DFT results

We ran PBEsol, at 300 K with vibrations on YPd2Ge2 (yttrium palladium germanide) [I4/mmm] and found that its atomic volume at 300 K with phonon contributions (PBEsol) is 18.03 A^3/atom.
When La2Rh3Si5 [Ibam] is calculated with PBEsol, at 300 K with vibrations, the atomic volume at 300 K with phonon contributions (PBEsol) is 17.25 A^3/atom.
When Sm2SbN [P4/nmm] is calculated with PBEsol, at 300 K with vibrations, the atomic volume at 300 K with phonon contributions (PBEsol) is 23.76 A^3/atom.
Experimentally, NbSi2 (P6222) has a volume of 14.60 Å³/atom (diffraction). When C40 NbSi2 is calculated with PBEsol, at 300 K with vibrations, the atomic volume at 300 K with phonon contributions (PBEsol) is 14.51 A^3/atom.
We ran PBEsol, at 300 K with vibrations on LiCuAl intermetallic [P-62m] and found that its atomic volume at 300 K with phonon contributions (PBEsol) is 13.83 A^3/atom.
When AcB2C2 [P4/mbm] is calculated with PBEsol, at 300 K with vibrations, the atomic volume at 300 K with phonon contributions (PBEsol) is 12.29 A^3/atom.
Experimentally, TbTl (Pm-3m) has a volume of 26.58 Å³/atom (diffraction). When TbTl intermetallic [Cmcm] is calculated with PBEsol, at 300 K with vibrations, the atomic volume at 300 K with phonon contributions (PBEsol) is 28.02 A^3/atom.
We ran PBEsol, at 300 K with vibrations on TbAl4 [Imma] and found that its atomic volume at 300 K with phonon contributions (PBEsol) is 18.90 A^3/atom.
We ran PBEsol, at 300 K with vibrations on Th3GeC [Cmcm] and found that its atomic volume at 300 K with phonon contributions (PBEsol) is 23.58 A^3/atom.
When Y2RhB6 (yttrium rhodium boride) [Pmma] is calculated with PBEsol, at 300 K with vibrations, the atomic volume at 300 K with phonon contributions (PBEsol) is 10.66 A^3/atom.
In the lab, ZrO (Fm-3m) shows a volume of 12.33 Å³/atom (diffraction). When hexagonal ZrO is calculated with PBEsol, at 300 K with vibrations, the atomic volume at 300 K with phonon contributions (PBEsol) is 12.70 A^3/atom.
When NbPdPt [Imm2] is calculated with PBEsol, at 300 K with vibrations, the atomic volume at 300 K with phonon contributions (PBEsol) is 15.51 A^3/atom.
We ran PBEsol, at 300 K with vibrations on HfMoSb4 (hafnium molybdenum antimonide) [Cm] and found that its atomic volume at 300 K with phonon contributions (PBEsol) is 22.58 A^3/atom.
We ran PBEsol, at 300 K with vibrations on AcPt intermetallic [Pnma] and found that its atomic volume at 300 K with phonon contributions (PBEsol) is 26.94 A^3/atom.
When LuZn12 [I4/mmm] is calculated with PBEsol, at 300 K with vibrations, the atomic volume at 300 K with phonon contributions (PBEsol) is 14.95 A^3/atom.
When Li2BiSe2Br [R3m] is calculated with PBEsol, at 300 K with vibrations, the atomic volume at 300 K with phonon contributions (PBEsol) is 25.98 A^3/atom.